Calculated properties

At the r²SCAN+D3(BJ)-ATM level, AlGaI$_{6}$O$_{18}$ (P3) shows a frequency of the highest optical mode at Γ in the computed cell of 839.1 cm-1 and an excess enthalpy over a mechanical mixture of P63 AlI$_{3}$O$_{9}$ and P63 GaI$_{3}$O$_{9}$ of -0.059 meV/atom.
According to PET-OMat-S+D3(BJ) (machine-learned potential), a selenium atom occupying a bromine lattice site (Se$_{\mathrm{Br}}$) in Rb$_{3}$Cl$_{2}$Br (P$\bar{6}$m2) (site fraction 1/4) has a substitutional energy of 3.02 eV.
At the PBE level, a nitrogen atom occupying an oxygen lattice site (N$_{\mathrm{O}}$) (next to 3 Mg and 1 Zn) in MgZnO$_{2}$ (P3m1) (biaxial ε$_{∥}$ = +0.8% on (0001), 5.56% N) shows a computed widest DOS gap near the Fermi level E$_{F}$ of 1.058 eV and a computed energy gap between occupied and unoccupied states of 0.245 eV. As measured, MgZnO2 (alloy, P63mc) has a band gap of 4.5 eV (film).
At the PBEsol level, PtPdGeSi(010) (P2$_{1}$/m) (7.2 Å thick layer) shows a density of states within about 0.2 eV of the Fermi energy of 0.429 states/eV per atom.
According to PBE, a neutral nitrogen-site vacancy (V$_{\mathrm{N}}$) (site 1 of 4) in GeSi$_{2}$N$_{4}$ (Cc) (vs. pure elements, 28 atoms/cell) (remark: doubtful) has a defect formation enthalpy ΔH$_{f}$ of 3.77 eV.
According to PET-OMat-S (machine-learned potential), Ga$_{4}$PAs$_{2}$Sb (Cm) has a minimum optical phonon frequency ω$_{min}$ at the Γ point (imaginary modes negative) of 51.59 cm-1.
At the PBE+D3(BJ) level, a nitrogen atom occupying a selenium lattice site (N$_{\mathrm{Se}}$) in HfSe$_{2}$ (P$\bar{3}$m1) (biaxial ε$_{∥}$ = -0.5% on (0001), 12.5% N) shows a unit cell dimension c of 5.943 Å, an average distance from the dopant site to its 3 nearest neighbors of 2.054 Å and a change in average atomic volume of -2.502 %.
According to MACE-MPA-0 (machine-learned potential), LiMg$_{7}$ (P$\bar{6}$m2) has an E$_{f}$ of -0.01 eV per atom.
According to PBEsol, anatase-type ZrO$_{2}$(001) (5.3 Å thick layer) has a nearest-neighbor distance averaged over all atoms of 2.064 Å, a geometric slab thickness excluding atomic radii of 3.683 Å and a minimum nearest-neighbour distance of 2.058 Å.
According to HSE06@PBE, a (010) film of BaSnS2 (about 12 Å thick, with Pb for the outermost Ba) has a computed min. direct gap of 2.440 eV.
At the HSE06@PBE level, the (11-20) surface of Al2AsP (P3m1) (11.9 Å film) shows a computed band-gap energy of 2.31 eV.
At the PBEsol level, half-Heusler TiNiSn(110) (4.1 Å thick layer) shows a nearest-neighbor distance averaged over all atoms of 2.369 Å, a geometric slab thickness excluding atomic radii of 2.510 Å and a minimum nearest-neighbour distance of 2.255 Å.
At the PBE+D3(BJ) level, a 2D sheet of InGaSSe (R3m) (2L) (remark: doubtful) shows a direction-averaged hole mass m$_{h}$ (harmonic mean) of 2.917 m_e.
According to PBE, CrFeTe$_{2}$(10$\bar{1}$0) (P$\bar{3}$m1) (6.9 Å thick layer) has a net magnetization of 1.34 μ_B/atom.
According to vdW-DF-cx, TiRh(11$\bar{2}$0) (R$\bar{3}$m) (8.8 Å thick layer) has a work function of 4.02 eV.
According to LAK, a silver atom occupying a tin lattice site (Ag$_{\mathrm{Sn}}$) (site 4 of 4) in Sn$_{4}$SiGe$_{3}$ (P3m1) (site fraction 1/16) has a computed energy gap between occupied and unoccupied states of 0.000 eV.
At the r²SCAN+rVV10 level, a (010)-oriented slab of V$_{2}$O$_{5}$ (thickness ~12 Å, Se replacing the outermost O atoms) shows a VBM depth below vacuum of 6.41 eV.
At the PET-OMAD-S (machine-learned potential) level, the (110) surface of TaMo4 (I4/m) (5.0 Å film) shows a surface formation energy of 3.34 J m-2.
At the r²SCAN level, Zr$_{2}$Ga(100) (I4/mcm) (6.6 Å thick layer) shows a density of states within about 0.2 eV of the Fermi energy of 1.157 states/eV per atom.
At the PBE level, CaF2-type NiSi$_{2}$(111) (12.5 Å thick layer) shows a work function of 4.44 eV. Experiment gives NiSi2 (Fm-3m) a work function of 5.03 eV.
At the WC level, a neutral interstitial fluorine atom (F$_{\mathrm{i}}$) in LaAlO$_{3}$ (I4/mcm) (vs. pure elements, 40 atoms/cell) (remark: doubtful: it includes the strain energy of another functional's geometry) shows a defect formation enthalpy ΔH$_{f}$ of 1.21 eV.
According to r²SCAN+D3(BJ), a silicon atom occupying a phosphorus lattice site (Si$_{\mathrm{P}}$) in ZnSnP$_{2}$ (P$\bar{4}$m2) (site fraction 1/16) (remark: doubtful) has a substitutional energy of 1.69 eV.
According to RPBE, Cd$_{2}$Hg$_{3}$Se$_{2}$Te$_{3}$ (Cm) has a computed energy gap between occupied and unoccupied states of 0.000 eV.
According to MACE-MPA-0 (machine-learned potential), CdZn$_{4}$S$_{5}$ (R3m) has a stiffness matrix element C44 of 21.87 GPa.